First-principles data

monoclinic Hf3GaN5 (P21/m, No. 11) was studied in DFT-r2SCAN, where its calculated band gap E_g equals 0.67 eV. Within DFT-HSE06, triclinic (CH3Cl)2(Cl2) (P-1, No. 2) is found to have a calculated band gap E_g of 4.33 eV. Within DFT-r2SCAN, rhombohedral TaNaN2 (R-3m, No. 166) is found to have a calculated band gap E_g of 1.63 eV. orthorhombic Ru2SrO6 (Pnma, No. 62) was studied in DFT-HSE06, where its calculated band gap E_g equals 1.51 eV. Experiment gives Ru2SrO6 (P-31m) a band gap of 0.4 eV (single crystal, 10 K, Ru L3 RIXS). Within DFT-HSE06, SrF2 (Pnma) is found to have a calculated band gap E_g of 9.42 eV. Within r2SCAN+rVV10, orthorhombic Bi2Nd (Cmce, No. 64) (remark: 4f levels left out) is found to have a calculated band gap E_g of 0.00 eV. Within DFT-HSE06, tetragonal YLaH4 (P4/nmm, No. 129) is found to have a calculated band gap E_g of 0.00 eV. Within G0W0 with spin-orbit coupling, tetragonal SnY3Li3F16 (P-4, No. 81) is found to have a calculated band gap E_g of 10.02 eV. Within DFT-r2SCAN, LaYMgO4 (P-3m1) is found to have a calculated band gap E_g of 4.12 eV. tetragonal CuNi2Fe (P4/mmm, No. 123) was studied in DFT-r2SCAN, where its calculated band gap E_g equals 0.00 eV. Within DFT-r2SCAN, orthorhombic Al4NiCo3Mn (Cmmm, No. 65) is found to have a calculated band gap E_g of 0.00 eV. Within DFT-HSE06, hexagonal barium monoferrite (P63, No. 173) is found to have a calculated band gap E_g of 4.61 eV. monoclinic RuGaO3 (P21/c, No. 14) was studied in DFT-r2SCAN, where its calculated band gap E_g equals 0.00 eV. Within DFT-r2SCAN, Sr2MoOS3 (P-1) is found to have a calculated band gap E_g of 0.00 eV. Within r2SCAN+rVV10, tetragonal Ga2Ni3Sb4 (I4/mmm, No. 139) is found to have a calculated band gap E_g of 0.00 eV. Within DFT-r2SCAN, tetragonal CuGeTe2 (I-42d, No. 122) is found to have a calculated band gap E_g of 0.00 eV. Within DFT-HSE06, Ag3In(PO4)2 (C2/m) is found to have a calculated band gap E_g of 2.98 eV. monoclinic MoP2O6 (P21/m, No. 11) was studied in DFT-HSE06, where its calculated band gap E_g equals 3.88 eV. Within GW (G0W0@r2SCAN), rhombohedral Si2O3NH (R3m, No. 160) (start: r²SCAN) is found to have a calculated band gap E_g of 8.38 eV. orthorhombic IrMg2O4 (Pbam, No. 55) was studied in DFT-r2SCAN, where its calculated band gap E_g equals 0.00 eV. tetragonal MoTiCrO6 (P42nm, No. 102) was studied in r2SCANh, where its calculated band gap E_g equals 1.21 eV. Within DFT-HSE06, rhombohedral TiAl4O8 (R-3m, No. 166) is found to have a calculated band gap E_g of 3.07 eV. monoclinic Sn4BiNa11O16 (P2, No. 3) was studied in DFT-HSE06, where its calculated band gap E_g equals 2.01 eV. Within G0W0 with spin-orbit coupling, hexagonal plumbous fluoride (P-62m, No. 189) is found to have a calculated band gap E_g of 5.21 eV. In experiments on PbF2 (phase not stated), the band gap is 5.8 eV (300 K). LuCuTe2 (R-3m) was studied in DFT-HSE06, where its calculated band gap E_g equals 1.08 eV. tetragonal lithium tetrahydridoborate (P42/m, No. 84) was studied in DFT-r2SCAN, where its calculated band gap E_g equals 6.22 eV. Within r2SCAN+U, Fe2MoO6 (P2/c) is found to have a calculated band gap E_g of 2.43 eV. Within r2SCAN+U, Bi2Mn2O7 (Fd-3m) is found to have a calculated band gap E_g of 1.07 eV. orthorhombic Mn2MgNa2P2F2 (Cmce, No. 64) was studied in DFT-r2SCAN, where its calculated band gap E_g equals 0.84 eV. Within r2SCAN+rVV10, orthorhombic FeBSe3 (Pmn21, No. 31) is found to have a calculated band gap E_g of 0.23 eV. Within DFT-HSE06, Gd3Ga5O12 (Ia-3d) is found to have a calculated band gap E_g of 5.17 eV. In the lab, Gd3Ga5O12 (Ia-3d) shows a band gap of 5.7 eV (garnet, 298 K). Within r2SCAN+U, Li7Mn9Rh7O32 (Cm) is found to have a calculated band gap E_g of 0.90 eV.